Calculated properties

formula, symmetry, case, experiment, theory, result
half-Heusler SnCuMg, -, "neutral Sn vacancy, 24-atom host supercell", -, revTPSS, N(E) within ~0.4 eV of E_F 0.357 states/eV per atom
WMoSe2Te2, P-6m2, "neutral W-on-Mo antisite, 24-atom cell, from the pure elements", -, rev-vdW-DF2, E_form 0.66 eV
molybdenum monophosphide (MoP), P-6m2, "(11-20) face, film thickness 6.5 Å", -, PW91, N(E) within ~0.2 eV of E_F 0.786 states/eV per atom
SnAg2BaS4(001) surface, I222, film thickness 8.3 Å, -, PBE, surface energy per unit area 0.20 J m⁻²
3R-Nb2CS2, -, -, -, r2SCAN, N(E) within ~0.2 eV of E_F 0.307 states/eV per atom
BiTlSSe(100) surface, C2/m, film thickness 15.1 Å, "bulk BiTlSSe (trigonal layered, hexagonal setting, S/Se disordered, R-3m): band gap 0.03 eV (2 K, infrared magneto-transmission)", rev-vdW-DF2, calculated lowest direct band-gap energy E_dir 0.809 eV
Sn4Cu3Au, P-3m1, -, -, r2SCAN, N(E) within ~0.2 eV of E_F 0.310 states/eV per atom
Au3RbSe2, P-3m1, "substitutional Sb impurity at the Se site, 25% Sb doping", -, PBEsol, average nearest-neighbor distance at the 3-coordinate dopant site 2.620 Å